formula, symmetry, case, theory, result, lab value
Si5Ge6C, No. 156, under uniaxial strain of -0.75% in the [0001] direction, r²SCAN, lattice constant a 3.834 Å; lattice constant c 18.64 Å; density 4.116 g/cm³; mean distance to the nearest neighbour 2.289 Å; shortest distance from C to its first shell of neighbours 1.999 Å; longest distance from C to its first shell of neighbours 1.999 Å, -
Pb4Zn2Se3Te3, No. 12, P = 6 GPa, r²SCAN, lattice constant a 18.13 Å; lattice constant b 4.134 Å; lattice constant c 8.448 Å; density 8.469 g/cm³; mean distance to the nearest neighbour 2.831 Å; shortest distance from Pb to its first shell of neighbours 2.908 Å, -
Nb7Ni6, No. 166, -, r²SCAN, lattice constant a 4.901 Å; lattice constant c 26.79 Å; density 8.961 g/cm³; mean distance to the nearest neighbour 2.555 Å; shortest distance from Ni to its first shell of neighbours 2.406 Å; longest distance from Ni to its first shell of neighbours 3.002 Å, -
Ta2TiWCo8, No. 115, P = 8 GPa, r²SCAN, lattice constant a 4.696 Å; lattice constant c 6.631 Å; density 12.10 g/cm³; mean distance to the nearest neighbour 2.466 Å; shortest distance from Co to its first shell of neighbours 2.335 Å; longest distance from Co to its first shell of neighbours 2.361 Å, -
Ba2Mg4GaSn3, No. 115, -, r²SCAN, lattice constant a 4.826 Å; lattice constant c 12.19 Å; density 4.665 g/cm³; mean distance to the nearest neighbour 3.041 Å, -
CaAl2As2, No. 166, -, HSE, lattice constant a 3.972 Å; lattice constant c 25.55 Å; density 3.479 g/cm³; mean distance to the nearest neighbour 2.615 Å; shortest distance from Ca to its first shell of neighbours 3.004 Å; longest distance from Ca to its first shell of neighbours 3.004 Å, -
Ru2Al3, No. 139, under biaxial strain of -1.5% in the (001) plane, r²SCAN, lattice constant a 3.032 Å; lattice constant c 14.44 Å; density 7.084 g/cm³; mean distance to the nearest neighbour 2.519 Å; shortest distance from Ru to its first shell of neighbours 2.492 Å; longest distance from Ru to its first shell of neighbours 3.039 Å, -
Hf2S (dihafnium sulfide), No. 194, under uniaxial strain of -0.8% in the [1-100] direction, r²SCAN, lattice constant a 3.364 Å; lattice constant c 11.76 Å; density 11.15 g/cm³; mean distance to the nearest neighbour 2.622 Å; shortest distance from S to its first shell of neighbours 2.622 Å; longest distance from S to its first shell of neighbours 2.628 Å, "unstrained Hf2S (P63/mmc): density 11 g/cm³ (x-ray); unstrained Hf2S (hexagonal, P63/mmc): a = 3.374, c = 11.788 Å"
Co5Ni, Cmmm, +1.6% uniaxial strain along [100], r²SCAN, lattice constant a 3.567 Å; lattice constant b 10.31 Å; lattice constant c 3.519 Å; density 9.064 g/cm³; mean distance to the nearest neighbour 2.457 Å; shortest distance from Co to its first shell of neighbours 2.456 Å, -
BiInO3 (bismuth indate), No. 62, -, r²SCAN, lattice constant a 6.046 Å; lattice constant b 8.132 Å; lattice constant c 5.611 Å; density 8.952 g/cm³; mean distance to the nearest neighbour 2.187 Å, "a = 5.955, b = 8.386, c = 5.602 Å (diffraction, on the paper's own axes)"
Li3N (lithium nitride), No. 191, under biaxial strain of -1% in the (0001) plane, r²SCAN, lattice constant a 3.573 Å; lattice constant c 3.859 Å; density 1.355 g/cm³; mean distance to the nearest neighbour 1.996 Å; shortest distance from Li to its first shell of neighbours 1.930 Å; longest distance from Li to its first shell of neighbours 2.063 Å, "unstrained Li3N (P6/mmm): density 1.28 g/cm³; unstrained Li3N (hexagonal, P6/mmm): a = 3.652, c = 3.866 Å"
BeCdSnSiP4, I-4, -, HSE, lattice constant a 5.458 Å; lattice constant c 11.08 Å; density 3.945 g/cm³; mean distance to the nearest neighbour 2.311 Å, -